Computed values

1. ZnPdMg2 [P4/mmm, #123]: revPBE C33 77.82 GPa, C44 55.57 GPa
2. ZnCoO2 [P3m1, #156], 50% unlike-species pairs, P3m1 ordering: PBEsol unit-cell edge length a 3.190 Å, unit-cell edge length c 15.73 Å, density ρ 5.616 g/cc, average distance from each atom to its closest neighbor 1.954 Å
3. BiCoTi [F-43m, #216]: PBEsol theoretical Eg (direct) 1.655 eV
4. Ti3SnPb2O9 [P-3m1, #164]: SevenNet-0 (machine-learned potential) (remark: without LO-TO splitting) highest phonon wavenumber at q = 0 (without LO–TO splitting) 758 cm-1
5. WNbTe4 [Cm, #8]: rev-vdW-DF2 density ρ 8.435 g/cc, average distance from each atom to its closest neighbor 2.746 Å, unit-cell edge length a 13.86 Å, unit-cell edge length b 3.621 Å, unit-cell edge length c 6.250 Å, β angle of the conventional unit cell 98.80 deg
6. Ni3Ir3GeSi2 [P-6, #174], -1.5% (0001) biaxial strain: PBE theoretical E_gap 0.0 eV
7. Ga4InYN6 [Cm, #8], +3.6% (010) biaxial strain: GFN1-xTB (tight binding) volume per atom 13 Å3/atom
8. Os2ThSi2 [I4/mmm, #139]: PBEsol minimum optical phonon frequency ω_min at the Γ point (imaginary modes negative) 97.01 cm-1
9. MoTiS4 [P-6m2, #187], uniaxial [1-100] strain of -0.75%: LDA (remark: doubtful: the average over energy may be far from the value at the Fermi level itself, and can even change the other way) electronic density of states near the Fermi level (within about 0.2 eV) 0.223 states/eV per atom
10. ZnCdK2Sb2 [P-6m2, #187]: PBEsol (remark: doubtful: the k-mesh, or the interpolation on it, may be too coarse) S-wave velocity of the polycrystalline material 1.769 km/s, Debye temperature from elastic wave velocities 184.1 K
11. AlZnMn2 [P4/mmm, #123], +2.25% [110]/[001] shear strain: PET-OMat-S (machine-learned potential) strain-induced change in total energy 2.204 meV atom⁻¹, shear stress component 2.384 GPa
12. Sn4ZrHfS12, 2D slab, uniaxially strained by +2% along a shortest lattice vector: LAK E_vac − E_VBM 7.3 eV
13. KCsCl2 [R-3m, #166], at p = 4 GPa: PBEsol unit-cell edge length a 4.326 Å, unit-cell edge length c 22.29 Å, density ρ 3.350 g/cc, average distance from each atom to its closest neighbor 3.051 Å, minimum first-shell coordination distance d_min of Cs 3.252 Å, maximum first-shell bond length around cesium 3.252 Å
14. hexagonal indium nitride: AM05 volume per atom 16 Å3/atom; vs experiment: volume 15.39 Å³/atom (diffraction)
15. HfSSe [P2/m], +3% biaxial strain in the (100) plane, other dimensions held: PBE+D3(BJ) (remark: doubtful) strain-induced change in total energy 18.72 meV atom⁻¹
16. GaInAlN3 [Imm2]: MACE-MPA-0 (machine-learned potential) minimum optical phonon frequency ω_min at the Γ point (imaginary modes negative) -168.8 cm-1